Computed values

Q: What does PET-MAD-S 1.6 (machine-learned potential) give for ZrHf3C4 in P4/mmm (same cell size and shape as Hf3TiC4) (remark: without LO-TO splitting)?
A: The highest phonon wavenumber at q = 0 (without LO–TO splitting) is 645 cm⁻¹.

Task: estimate the GFN1-xTB (tight binding) result for Ga3In2N5 in R3m (remark: without LO-TO splitting).
Answer: highest phonon wavenumber at q = 0 (without LO–TO splitting) 503 cm⁻¹

Task: estimate the r2SCAN meta-GGA result for GeSiO4 in P21/c (remark: without LO-TO splitting).
Answer: highest phonon wavenumber at q = 0 (without LO–TO splitting) 800 cm⁻¹

Q: What does DFT (PBE) give for InGaP2 in Pmn21 (-2.25% biaxial strain in the (001) plane, other dimensions held) (remark: without LO-TO splitting)?
A: The highest phonon wavenumber at q = 0 (without LO–TO splitting) is 373 cm⁻¹.
Experiment gives unstrained InGaP2 (alloy, F-43m) a highest zone-centre phonon of 372 cm⁻¹ (infrared transmission).

Task: estimate the DFT (PBEsol) result for AlGaNP in P3m1 (remark: without LO-TO splitting).
Answer: highest phonon wavenumber at q = 0 (without LO–TO splitting) 664 cm⁻¹

Q: What does DFT (PBEsol) give for AlTlAs2 in P4/mmm (3 GPa) (remark: without LO-TO splitting)?
A: The highest phonon wavenumber at q = 0 (without LO–TO splitting) is 228 cm⁻¹.

Q: What does GFN1-xTB (tight binding) give for NbTi4N5 in I4/m (remark: without LO-TO splitting)?
A: The highest phonon wavenumber at q = 0 (without LO–TO splitting) is 480 cm⁻¹.

Task: estimate the DFT (PBE) result for cubic GaSb (remark: without LO-TO splitting).
Answer: highest phonon wavenumber at q = 0 (without LO–TO splitting) 210 cm⁻¹
Experiment gives it a highest zone-centre phonon of 225.6 cm⁻¹ (zinc blende, Raman scattering).

Task: estimate the SevenNet-l3i5 (machine-learned potential) result for In4O4TeSe in Cmmm (remark: without LO-TO splitting).
Answer: highest phonon wavenumber at q = 0 (without LO–TO splitting) 527 cm⁻¹

Q: What does DFT (PBE) give for TiNiSi in F-43m (remark: without LO-TO splitting)?
A: The highest phonon wavenumber at q = 0 (without LO–TO splitting) is 329 cm⁻¹.

Task: estimate the MACE-MPA-0+D3(BJ) (machine-learned potential) result for Cu2O in Pn-3m (remark: without LO-TO splitting).
Answer: highest phonon wavenumber at q = 0 (without LO–TO splitting) 632 cm⁻¹
In the lab, Cu2O (Pn-3m) shows a highest zone-centre phonon of 605 cm⁻¹ (cuprite, single crystal, infrared reflectance with Kramers-Kronig transformation).

Task: estimate the DFT-LDA result for moschelite (HgI) (remark: without LO-TO splitting).
Answer: highest phonon wavenumber at q = 0 (without LO–TO splitting) 184 cm⁻¹
Measurements on it find a highest zone-centre phonon of 194 cm⁻¹ (Raman and infrared spectroscopy).

Q: What does PET-MAD-S 1.6 (machine-learned potential) give for ZnHgCdS3 in P3m1 (remark: without LO-TO splitting)?
A: The highest phonon wavenumber at q = 0 (without LO–TO splitting) is 323 cm⁻¹.

Q: What does PET-OMat-S (machine-learned potential) give for Ag2Pb2CTe in P-6m2 (remark: without LO-TO splitting)?
A: The highest phonon wavenumber at q = 0 (without LO–TO splitting) is 212 cm⁻¹.

Task: estimate the SevenNet-l3i5 (machine-learned potential) result for MgPdZn in Imma (remark: without LO-TO splitting).
Answer: highest phonon wavenumber at q = 0 (without LO–TO splitting) 312 cm⁻¹

Task: estimate the DFT (PBEsol) result for Cu2SrS2 in I4/mmm (remark: without LO-TO splitting).
Answer: highest phonon wavenumber at q = 0 (without LO–TO splitting) 307 cm⁻¹

Task: estimate the DFT (PBEsol) result for ZnPbSe2 in R-3m (remark: without LO-TO splitting).
Answer: highest phonon wavenumber at q = 0 (without LO–TO splitting) 163 cm⁻¹

Task: estimate the SevenNet-0 (machine-learned potential) result for Ti3PdLa2O10 in I-4m2 (remark: without LO-TO splitting).
Answer: highest phonon wavenumber at q = 0 (without LO–TO splitting) 656 cm⁻¹

Task: estimate the DFT (PBEsol) result for Ga2NP in P3m1 (remark: without LO-TO splitting).
Answer: highest phonon wavenumber at q = 0 (without LO–TO splitting) 564 cm⁻¹

Q: What does MACE-MPA-0 (machine-learned potential) give for Zn3CoMnBe3 in P-4m2 (remark: without LO-TO splitting)?
A: The highest phonon wavenumber at q = 0 (without LO–TO splitting) is 417 cm⁻¹.

Q: What does MACE-MPA-0 (machine-learned potential) give for WC-type CrC (remark: without LO-TO splitting)?
A: The highest phonon wavenumber at q = 0 (without LO–TO splitting) is 411 cm⁻¹.

Task: estimate the PW91 result for rock-salt ScN (applied [110]–[001] shear of +3.38%) (remark: without LO-TO splitting).
Answer: highest phonon wavenumber at q = 0 (without LO–TO splitting) 296 cm⁻¹
In experiments on ScN (Fm-3m), the highest zone-centre phonon is 340.7 cm⁻¹ (film, spectroscopic ellipsometry).

Task: estimate the r2SCAN meta-GGA result for rutile TiO2 in P42/mnm ((001) biaxial strain, ε∥ = +1.5%, ε⊥ = 0) (remark: without LO-TO splitting).
Answer: highest phonon wavenumber at q = 0 (without LO–TO splitting) 774 cm⁻¹
In the lab, unstrained TiO2 (rutile, P42/mnm) shows a highest zone-centre phonon of 826 cm⁻¹ (single crystal, B2g mode).

Q: What does DFT (PBEsol) give for a sheet of CoCl2 (uniaxially strained by +1.5% along a shortest lattice vector) (remark: without LO-TO splitting)?
A: The highest phonon wavenumber at q = 0 (without LO–TO splitting) is 269 cm⁻¹.

Task: estimate the vdW-DF2 result for CuPt-ordered Ga2PAs in R3m (remark: without LO-TO splitting).
Answer: highest phonon wavenumber at q = 0 (without LO–TO splitting) 312 cm⁻¹

Q: What does MACE-MPA-0+D3(BJ) (machine-learned potential) give for Mo2SSe2Te in P3m1 (+0.8% (0001) biaxial strain) (remark: without LO-TO splitting)?
A: The highest phonon wavenumber at q = 0 (without LO–TO splitting) is 406 cm⁻¹.

Q: What does SevenNet-l3i5 (machine-learned potential) give for Pd2ThSi2 in I4/mmm ((001) biaxial strain, ε∥ = +2.4%, ε⊥ = 0) (remark: without LO-TO splitting)?
A: The highest phonon wavenumber at q = 0 (without LO–TO splitting) is 378 cm⁻¹.

Q: What does PET-OMat-S (machine-learned potential) give for Mg3Zn2Cd3Se8 in Pm (remark: without LO-TO splitting)?
A: The highest phonon wavenumber at q = 0 (without LO–TO splitting) is 296 cm⁻¹.

Task: estimate the PET-MAD-S 1.6 (machine-learned potential) result for a sheet of SbVC2 (remark: without LO-TO splitting).
Answer: highest phonon wavenumber at q = 0 (without LO–TO splitting) 747 cm⁻¹

Task: estimate the DFT-LDA result for Cs2CdSe2O6 in R-3m (on the lattice of Rb2CdSe2O6) (remark: without LO-TO splitting).
Answer: highest phonon wavenumber at q = 0 (without LO–TO splitting) 820 cm⁻¹

Task: estimate the r2SCAN meta-GGA result for Zr3Te2S in R32 (remark: without LO-TO splitting).
Answer: highest phonon wavenumber at q = 0 (without LO–TO splitting) 254 cm⁻¹

Q: What does DFT (PBEsol) give for Al3PAs2 in Imm2 (6 GPa) (remark: without LO-TO splitting)?
A: The highest phonon wavenumber at q = 0 (without LO–TO splitting) is 457 cm⁻¹.